| formula | symmetry | case | method | mean atomic volume [Å³/atom] | lab value |
|---|---|---|---|---|---|
| Sb12SiO20 | I-4 | - | DFT-HSE06 | 20.6 | - |
| Th4Ru7As6 (thorium ruthenium arsenide) | Im-3m | - | DFT-PBEsol | 17.6 | - |
| GaSiCN | P3m1 | NM calculation | DFT-r2SCAN | 10.8 | - |
| Rb9In4As7 (rubidium indium arsenide) | P-1 | - | DFT-r2SCAN | 35.5 | - |
| GaGePN4 | R3 | - | DFT-r2SCAN | 11.4 | - |
| AcTaO4 (actinium tantalum oxide) | Cmc21 | - | DFT-r2SCAN | 14.2 | - |
| Mg3Si2O5Cl4 | P31m | - | r2SCAN+U+rVV10 | 14.9 | - |
| N3H12CsGe4Br12 | R3 | - | r2SCAN+rVV10 | 21.3 | - |
| La2Cu2O5 (lanthanum copper oxide) | Pnma | - | r2SCAN+U | 12.9 | La2Cu2O5 (Pbam): volume = 12.52 Å³/atom (296 K, diffraction) |
| Hf-Pt-Zn compound HfPtZn2 | Fm-3m | - | DFT-r2SCAN | 15.3 | - |
| TiYSbO6 | P312 | - | DFT-r2SCAN | 12.5 | - |
| LiNbWO6 (lithium niobium tungsten oxide) | R3 | - | DFT-r2SCAN | 11.6 | LiNbWO6 (P-421m): volume = 11.29 Å³/atom (diffraction) |
| La2ZnSnO6 | P21/c | - | DFT-r2SCAN | 13.1 | - |
| YSrLiH4F2 | I4mm | - | DFT-r2SCAN | 13.3 | - |
| ZnSi3ON4 | C2/m | - | DFT-r2SCAN | 11.2 | - |
| Y4ZrN3Cl4 | R-3m | - | r2SCAN+D4 | 18.9 | - |
| OsSiTe | P21/c | - | r2SCAN+rVV10 | 18.5 | - |
| SnGe3B12 | Imm2 | - | DFT-r2SCAN | 11.1 | - |
| Be12BC5 | P4/nmm | - | DFT-r2SCAN | 6.9 | - |
| cubic Ti2C | - | - | DFT-r2SCAN | 13.3 | - |
| Pd-Au-In compound Pd5Au2In2 | Cmcm | - | DFT-r2SCAN | 16.5 | - |
| Lu-Cu-Zn-Sn compound Lu4Cu3ZnSn4 | P-43m | - | DFT-r2SCAN | 21.5 | - |
| WTeSe | P63mc | - | HSE06+D3 | 20.9 | - |
| HgBe4Te4Se | R3m | - | DFT-r2SCAN | 23.8 | - |